{"formula": "SnPO3F", "sg": "P21/c, No. 14", "xc": "HSE06+D3", "calculated E_g [eV]": 4.56}
{"formula": "RbHTeO3", "sg": "P-1, No. 2", "xc": "HSE06", "calculated E_g [eV]": 4.56}
{"formula": "emplectite BiCuS2", "measured": "band gap = 1.65 eV (approximate value)", "xc": "HSE06 with spin-orbit coupling", "calculated E_g [eV]": 1.08}
{"formula": "Cs3OCl", "sg": "P63/mmc, No. 194", "xc": "HSE06", "calculated E_g [eV]": 3.03}
{"formula": "PbAl2O4", "sg": "Ama2", "xc": "HSE06", "calculated E_g [eV]": 5.27}
{"formula": "YAl2N3", "sg": "Cmc21, No. 36", "xc": "HSE06", "calculated E_g [eV]": 3.38}
{"formula": "Rb3SbSe3", "sg": "P213", "xc": "HSE06", "calculated E_g [eV]": 3.13}
{"formula": "ZrS3", "sg": "P21/m, No. 11", "measured": "band gap = 1.91 eV", "xc": "HSE06", "calculated E_g [eV]": 1.98}
{"formula": "PrCo4As12", "sg": "Im-3, No. 204", "xc": "r²SCAN", "remark": "4f levels left out", "calculated E_g [eV]": 0.00}
{"formula": "Na4VO4", "sg": "P-1, No. 2", "xc": "HSE06", "calculated E_g [eV]": 2.19}
{"formula": "Sr3Sc4O9", "sg": "R3", "xc": "DD-r²SCANH with spin-orbit coupling", "calculated E_g [eV]": 6.05}
{"formula": "InNb3O9", "sg": "P21", "xc": "GW (G₀W₀@HSE06)", "calculated E_g [eV]": 4.81}
{"formula": "MgHgTe2", "sg": "I-42d, No. 122", "xc": "HSE06", "calculated E_g [eV]": 1.57}
{"formula": "SrEr2S4", "sg": "Pnma, No. 62", "measured": "band gap = 3.54 eV (orthorhombic)", "xc": "HSE06", "remark": "4f levels left out", "calculated E_g [eV]": 2.72}
{"formula": "CuAsS", "sg": "Pbcn, No. 60", "xc": "HSE06", "calculated E_g [eV]": 0.93}
{"formula": "CuSbSe", "sg": "Pnma", "xc": "vdW-DF-cx", "calculated E_g [eV]": 0.00}
{"formula": "HoTa2N4", "sg": "Cmcm, No. 63", "xc": "r²SCAN", "remark": "4f levels left out", "calculated E_g [eV]": 0.00}
{"formula": "CsCoAlF6", "sg": "Imma, No. 74", "xc": "HSE06", "calculated E_g [eV]": 5.18}
{"formula": "monoclinic Li3BN2", "xc": "HSE06", "calculated E_g [eV]": 4.70}
{"formula": "AgZn3GaS5", "sg": "P1, No. 1", "xc": "GW (G₀W₀@r²SCAN)", "calculated E_g [eV]": 3.10}
{"formula": "Nb3Te2", "sg": "I4/mmm, No. 139", "xc": "r²SCAN+rVV10", "calculated E_g [eV]": 0.00}
{"formula": "CaGeN2", "sg": "I-42d, No. 122", "xc": "HSE06", "calculated E_g [eV]": 4.00}
{"formula": "BaSi2O2N2", "sg": "Pbcn, No. 60", "measured": "BaSi2O2N2 (phase not stated): band gap = 6.6 eV", "xc": "r²SCAN", "calculated E_g [eV]": 3.52}
{"formula": "PbZrO4", "sg": "I41/a, No. 88", "xc": "G0W0 with spin-orbit coupling", "calculated E_g [eV]": 3.06}
{"formula": "rocksaline MgMoN2", "xc": "HSE06", "calculated E_g [eV]": 1.24}
{"formula": "wurtzite BP", "sg": "P63mc, No. 186", "measured": "BP (zinc blende, F-43m): band gap = 2.0 eV", "xc": "HSE06", "calculated E_g [eV]": 1.70}
{"formula": "Cu2CoO4", "sg": "C2/m, No. 12", "xc": "HSE06", "calculated E_g [eV]": 0.00}
{"formula": "Y3ONS2", "sg": "C2/m, No. 12", "xc": "HSE06", "calculated E_g [eV]": 3.23}
{"formula": "chalcopyrite LiGaTe2", "measured": "band gap = 2.31 eV (chalcopyrite)", "xc": "G0W0 with spin-orbit coupling", "calculated E_g [eV]": 2.71}
{"formula": "Cs2LiScCl6", "sg": "R-3m, No. 166", "xc": "HSE06", "calculated E_g [eV]": 5.42}
{"formula": "S4N2", "sg": "P42nm, No. 102", "xc": "r²SCAN", "calculated E_g [eV]": 1.65}
{"formula": "YAlTe3", "sg": "Cmc21, No. 36", "xc": "HSE06", "calculated E_g [eV]": 1.60}